Computed values

Measurements on BaCu2V2O8 (I-42d) find a volume of 12.72 Å³/atom (diffraction).
Task: estimate the r²SCAN+U result for BaCu2V2O8 (space group I-42d).
Answer: cell volume per atom 12.8 Å³ per atom

Task: estimate the r2SCAN meta-GGA result for Th4N3 (space group I4/mmm).
Answer: cell volume per atom 19.5 Å³ per atom

Q: What does HSE06 hybrid DFT give for Ba3Lu2O6 (space group I4/mmm)?
A: The cell volume per atom is 18.0 Å³ per atom.

Task: estimate the r²SCAN+rVV10 result for Pr3AsS5Cl2 (space group Cc).
Answer: cell volume per atom 24.2 Å³ per atom

Q: What does r2SCAN meta-GGA give for CaLaFeTiO6 (space group P21)?
A: The cell volume per atom is 11.7 Å³ per atom.

Task: estimate the r2SCAN meta-GGA result for V2Rh5Si (space group P4/mmm).
Answer: cell volume per atom 13.3 Å³ per atom

Q: What does r2SCAN meta-GGA give for MnFe14Si (space group Cmmm)?
A: The cell volume per atom is 11.7 Å³ per atom.

Task: estimate the r²SCANh result for Ba8Nb15SbO48 (space group Cm).
Answer: cell volume per atom 13.9 Å³ per atom

Task: estimate the r²SCAN+rVV10 result for KBaNbS4 (space group Pnma).
Answer: cell volume per atom 28.5 Å³ per atom

Q: What does r2SCAN meta-GGA give for Fe3NiSi (space group R3m)?
A: The cell volume per atom is 11.2 Å³ per atom.

Q: What does r2SCAN meta-GGA give for ReAs4 (space group P-1)?
A: The cell volume per atom is 19.5 Å³ per atom.

Q: What does r2SCAN meta-GGA give for zinc-blende boron antimonide?
A: The cell volume per atom is 18.1 Å³ per atom.